Formula	Space group	Theory	Remark	Result	lab value
BiMn₂O₆	P3̄1m	r2SCAN+U	-	maximum magnetic moment on an individual atom 2.56 Bohr magnetons; μ0M 0.00 T; ferromagnetic stabilization energy relative to the lowest competing magnetic order -11 meV per magnetic atom	-
Gd₃Pd	Pnma	DFT-r2SCAN	-	maximum magnetic moment on an individual atom 7.31 Bohr magnetons; μ0M 2.41 T; absolute spin polarisation at the Fermi level 33 %; ferromagnetic stabilization energy relative to the lowest competing magnetic order 7 meV per magnetic atom	-
Ba₂FeCrO₈	P2₁/m	r2SCAN+U	-	maximum magnetic moment on an individual atom 1.43 Bohr magnetons; μ0M 0.00 T; ferromagnetic stabilization energy relative to the lowest competing magnetic order -4 meV per magnetic atom	-
Nb₂V₂N₅	C2/m	DFT-r2SCAN	-	maximum magnetic moment on an individual atom 0.74 Bohr magnetons; μ0M 0.00 T; absolute spin polarisation at the Fermi level 0.0 %; ferromagnetic stabilization energy relative to the lowest competing magnetic order -20 meV per magnetic atom	-
CeNiGa	Pnma	DFT-r2SCAN	the magnetic order is undecided	maximum magnetic moment on an individual atom 0.74 Bohr magnetons; μ0M 0.00 T; absolute spin polarisation at the Fermi level 0.0 %; ferromagnetic stabilization energy relative to the lowest competing magnetic order -3 meV per magnetic atom	-
NbRuAs	P6̄2m	DFT-r2SCAN	-	maximum magnetic moment on an individual atom 0.22 Bohr magnetons; μ0M 0.11 T; absolute spin polarisation at the Fermi level 48 %; ferromagnetic stabilization energy relative to the lowest competing magnetic order 6 meV per magnetic atom	-
FeCo₃Ni₂	Pmm2	DFT-PBE	-	maximum magnetic moment on an individual atom 2.67 Bohr magnetons; μ0M 1.55 T; absolute spin polarisation at the Fermi level 69 %; ferromagnetic stabilization energy relative to the lowest competing magnetic order 63 meV per magnetic atom	-
GdRu₂P₂	I4/mmm	DFT-r2SCAN	-	maximum magnetic moment on an individual atom 7.07 Bohr magnetons; μ0M 0.00 T; absolute spin polarisation at the Fermi level 0.0 %; ferromagnetic stabilization energy relative to the lowest competing magnetic order -19 meV per magnetic atom	-
beta-MnO₂	-	r2SCANh	-	maximum magnetic moment on an individual atom 2.47 Bohr magnetons; μ0M 0.00 T; ferromagnetic stabilization energy relative to the lowest competing magnetic order -39 meV per magnetic atom	ordered moment = 2.34 μB (for Mn)
MnIBr	P2221	r2SCAN+rVV10	-	maximum magnetic moment on an individual atom 4.30 Bohr magnetons; μ0M 0.00 T; ferromagnetic stabilization energy relative to the lowest competing magnetic order -68 meV per magnetic atom	-
NpCoSb₂	P4/nmm	DFT-r2SCAN	-	maximum magnetic moment on an individual atom 3.73 Bohr magnetons; μ0M 0.00 T; absolute spin polarisation at the Fermi level 0.0 %; ferromagnetic stabilization energy relative to the lowest competing magnetic order -91 meV per magnetic atom	-
NiRh2Sb3Te3	P212121	DFT-r2SCAN	the magnetic order is undecided	maximum magnetic moment on an individual atom 0.36 Bohr magnetons; μ0M 0.00 T; absolute spin polarisation at the Fermi level 0.0 %; ferromagnetic stabilization energy relative to the lowest competing magnetic order -2 meV per magnetic atom	-
MgMnAu₅Zn₃	R3m	DFT-r2SCAN	the magnetic order is undecided	maximum magnetic moment on an individual atom 4.37 Bohr magnetons; μ0M 0.00 T; absolute spin polarisation at the Fermi level 0.0 %; ferromagnetic stabilization energy relative to the lowest competing magnetic order -4 meV per magnetic atom	-
Cs6PdAu2	P-31m	r2SCAN+rVV10	-	maximum magnetic moment on an individual atom 0.01 Bohr magnetons; μ0M 0.01 T; absolute spin polarisation at the Fermi level 22 %; ferromagnetic stabilization energy relative to the lowest competing magnetic order 16 meV per magnetic atom	-
ThTiSb	I4/mmm	r2SCAN+rVV10	-	maximum magnetic moment on an individual atom 1.32 Bohr magnetons; μ0M 0.00 T; absolute spin polarisation at the Fermi level 0.0 %; ferromagnetic stabilization energy relative to the lowest competing magnetic order -63 meV per magnetic atom	-
NaYSi	Cmcm	r2SCAN+rVV10	-	maximum magnetic moment on an individual atom 0.06 Bohr magnetons; μ0M 0.03 T; absolute spin polarisation at the Fermi level 2 %	-
AcMgSi	P4/nmm	DFT-r2SCAN	-	maximum magnetic moment on an individual atom 0.23 Bohr magnetons; μ0M 0.11 T; absolute spin polarisation at the Fermi level 8 %; ferromagnetic stabilization energy relative to the lowest competing magnetic order 13 meV per magnetic atom	-
Sr₂Pd₂Tl	Immm	DFT-r2SCAN	-	maximum magnetic moment on an individual atom 0.04 Bohr magnetons; μ0M 0.04 T; absolute spin polarisation at the Fermi level 9 %; ferromagnetic stabilization energy relative to the lowest competing magnetic order 6 meV per magnetic atom	-
EuSn2Sb2	P-3m1	r2SCAN+rVV10	the magnetic order is undecided	maximum magnetic moment on an individual atom 6.90 Bohr magnetons; μ0M 0.00 T; absolute spin polarisation at the Fermi level 0.0 %; ferromagnetic stabilization energy relative to the lowest competing magnetic order -1 meV per magnetic atom	-
CeNi₂B₂C	I4/mmm	DFT-r2SCAN	-	maximum magnetic moment on an individual atom 0.49 Bohr magnetons; μ0M 0.09 T; absolute spin polarisation at the Fermi level 20 %; ferromagnetic stabilization energy relative to the lowest competing magnetic order 11 meV per magnetic atom	-
Lu₃Y₂Pt₂In	I4cm	DFT-r2SCAN	-	maximum magnetic moment on an individual atom 0.04 Bohr magnetons; μ0M 0.03 T; absolute spin polarisation at the Fermi level 7 %	-
PaPt₃Ge	P4mm	DFT-r2SCAN	the magnetic order is undecided	maximum magnetic moment on an individual atom 0.21 Bohr magnetons; μ0M 0.03 T; absolute spin polarisation at the Fermi level 7 %; ferromagnetic stabilization energy relative to the lowest competing magnetic order 2 meV per magnetic atom	-
TiPtAl	P6₃/mmc	DFT-r2SCAN	-	maximum magnetic moment on an individual atom 0.40 Bohr magnetons; μ0M 0.00 T; absolute spin polarisation at the Fermi level 0.0 %; ferromagnetic stabilization energy relative to the lowest competing magnetic order -5 meV per magnetic atom	-
CoNiSi	P-62m	DFT-r2SCAN	-	maximum magnetic moment on an individual atom 1.16 Bohr magnetons; μ0M 0.12 T; absolute spin polarisation at the Fermi level 21 %; ferromagnetic stabilization energy relative to the lowest competing magnetic order -36.9 meV per magnetic atom	-
Gd₅Pd₂Bi	I4/mcm	DFT-r2SCAN	-	maximum magnetic moment on an individual atom 7.39 Bohr magnetons; μ0M 2.13 T; absolute spin polarisation at the Fermi level 40 %; ferromagnetic stabilization energy relative to the lowest competing magnetic order 22 meV per magnetic atom	-
NaGdO₂	I4₁/amd	DFT-r2SCAN	-	maximum magnetic moment on an individual atom 6.86 Bohr magnetons; μ0M 0.00 T; ferromagnetic stabilization energy relative to the lowest competing magnetic order -6 meV per magnetic atom	-
Sr₂MnIrSi₂	P4̄m2	DFT-r2SCAN	the magnetic order is undecided	maximum magnetic moment on an individual atom 3.00 Bohr magnetons; μ0M 0.22 T; absolute spin polarisation at the Fermi level 4 %; ferromagnetic stabilization energy relative to the lowest competing magnetic order 1 meV per magnetic atom	-
CdI2-type CoO₂	-	DFT-r2SCAN	the magnetic order is undecided	maximum magnetic moment on an individual atom 0.87 Bohr magnetons; μ0M 0.00 T	-
CoTeI	Pmmn	r2SCAN+rVV10	the magnetic order is undecided	maximum magnetic moment on an individual atom 0.54 Bohr magnetons; μ0M 0.00 T; absolute spin polarisation at the Fermi level 0.0 %; ferromagnetic stabilization energy relative to the lowest competing magnetic order -3 meV per magnetic atom	-
Ho₂LuNi₂	C2/m	DFT-r2SCAN	4f moments left out; the magnetic order is undecided	maximum magnetic moment on an individual atom 0.04 Bohr magnetons; μ0M 0.03 T; absolute spin polarisation at the Fermi level 15 %; ferromagnetic stabilization energy relative to the lowest competing magnetic order 3 meV per magnetic atom	-
BaLaAl₆	P4/nmm	DFT-r2SCAN	the magnetic order is undecided	maximum magnetic moment on an individual atom 0.21 Bohr magnetons; μ0M 0.00 T; absolute spin polarisation at the Fermi level 0.0 %; ferromagnetic stabilization energy relative to the lowest competing magnetic order -2 meV per magnetic atom	-
LiMoN₂	R3m	r2SCAN+rVV10	the magnetic order is undecided	maximum magnetic moment on an individual atom 0.11 Bohr magnetons; μ0M 0.09 T; absolute spin polarisation at the Fermi level 30 %; ferromagnetic stabilization energy relative to the lowest competing magnetic order 1 meV per magnetic atom	-